Computed values

TaCo2Ga (Fm-3m), -2.4% biaxial strain in the (001) plane by PBEsol => volume 12.6 Å³ per atom; vs expt.: unstrained TaCo2Ga (Fm-3m): volume 12.99 Å³/atom (diffraction)
GaNbO4 (I-4) by PBEsol => volume 25.0 Å³ per atom; vs expt.: GaNbO4 (C2): volume 12.59 Å³/atom (diffraction)
Au2ScYGe2 (P3m1), +1.6% biaxial strain in the (0001) plane by HSE06 => volume 20.1 Å³ per atom
Zn3MgSe3Te (Amm2), -3% biaxial strain in the (001) plane by GAM => volume 26.3 Å³ per atom
Ni2KSe2 (I4/mmm), at 8 GPa by r²SCAN => volume 17.5 Å³ per atom; vs expt.: Ni2KSe2 (I4/mmm) at ambient pressure: volume 20.49 Å³/atom (diffraction)
ZnIr2Hf (Fm-3m) by LDA => volume 14.8 Å³ per atom
FeLiCl4 (Cmmm) by PBE0 => volume 22.6 Å³ per atom
Cd3Hg2Se5 (R3m) by LDA => volume 27.7 Å³ per atom
L12 Mn3Ge by HSE12s (remark: doubtful) => volume 18.0 Å³ per atom
germanium dioxide (Pna2_1), -1% uniaxial strain along [100] by HSE06 => volume 16.1 Å³ per atom; vs expt.: unstrained GeO2 (P42/mnm): volume 9.22 Å³/atom (diffraction)
In2Zn2LaBa (P-3m1) by PBEsol => volume 27.5 Å³ per atom
RhSn2 (I4/mcm) by r2SCAN+rVV10 => volume 19.4 Å³ per atom; vs expt.: volume 19.25 Å³/atom (diffraction)
Zn2CdMgS4 (I-42m) by HSE06 => volume 21.9 Å³ per atom
AlNaAsH (P6_3mc) by MS-B86bl => volume 19.5 Å³ per atom
CaPbSe2 (P4/mmm) by vdW-DF-cx => volume 27.9 Å³ per atom
Ba3OS2 (P-3m1) by Hartree-Fock => volume 31.1 Å³ per atom